{"formula": "YIn3Sc4N8", "sg": "#6", "case": "+1.6% biaxial strain in the (001) plane", "xc": "r2SCAN meta-GGA", "calculated direct gap E_g,dir [eV]": 1.488}
{"formula": "HfSi5N8", "sg": "#82", "case": "+1.6% uniaxial strain along [001], other dimensions held", "xc": "GFN1-xTB (tight binding)", "calculated direct gap E_g,dir [eV]": 2.054}
{"formula": "MnAs2O6", "sg": "#162", "xc": "DFT (PBEsol)", "max. atomic spin moment m_s [μ_B]": 4.537}
{"formula": "PbZnTi4C2", "sg": "#187", "xc": "MACE-MPA-0 (machine-learned potential)", "elastic modulus C44 [GPa]": 72.49}
{"formula": "Ge2SbGaTe5", "sg": "#156", "xc": "r2SCAN meta-GGA", "remark": "doubtful: it includes the strain energy of another functional's geometry", "formation energy [eV atom⁻¹]": -0.1}
{"formula": "PtSb", "sg": "#194", "case": "on the lattice of PtBi", "xc": "DFT (PBE)", "DOS near E_F (about ±0.2 eV) [states/eV per atom]": 0.535, "Fermi-surface average of v_F [10⁵ m/s]": 7.741, "direction-averaged ω_p [eV]": 6.446, "unscreened plasma energy in the basal plane [eV]": 6.700, "Drude plasma energy ħω_p along the c axis [eV]": 5.905, "direction-averaged ρλ [10⁻¹⁶ Ω m²]": 10.43}
{"formula": "B2NAs", "sg": "#160", "case": "on the lattice of B2NP", "xc": "MACE-MPA-0 (machine-learned potential)", "lowest optical phonon frequency at Γ (imaginary shown as negative) [cm-1]": 254.9}
{"formula": "AlAsO4", "sg": "I-4", "measured": "AlAsO4 (P3121): formation enthalpy -1431.1 kJ/mol (298.15 K)", "xc": "DFT (PBE)", "formation energy [eV atom⁻¹]": -2.0}
{"formula": "wurtzite indium antimonide", "case": "-0.75% uniaxial strain along [1-100]", "measured": "InSb (P63mc): a = 4.571, c = 7.522 Å (nanostructure, X-ray diffraction); unstrained InSb (F-43m): density 5.775 g/cm³ (298 K)", "xc": "r2SCAN meta-GGA", "c-axis length [Å]": 7.620, "mass density [g/cm^3]": 5.593, "mean distance to the closest neighbouring atom [Å]": 2.829, "shortest In–neighbor distance in the first coordination shell [Å]": 2.829, "maximum first-shell bond length around indium [Å]": 2.846, "strain averaged over the two transverse directions [%]": 0.204}
{"formula": "zirconium silicate (ZrSiO4)", "sg": "#150", "case": "on the lattice of GeSiO4", "xc": "r2SCAN meta-GGA", "conduction-band effective mass [m₀]": 0.60}
{"formula": "AlInYN3", "sg": "#156", "case": "-3% biaxial strain in the (0001) plane, other dimensions held", "xc": "WC", "calculated direct gap E_g,dir [eV]": 1.601}
{"formula": "ordered Sn0.5Si2.5Ge2C", "sg": "#6", "xc": "PET-MAD-S 1.6 (machine-learned potential)", "formation energy [eV atom⁻¹]": 0.3}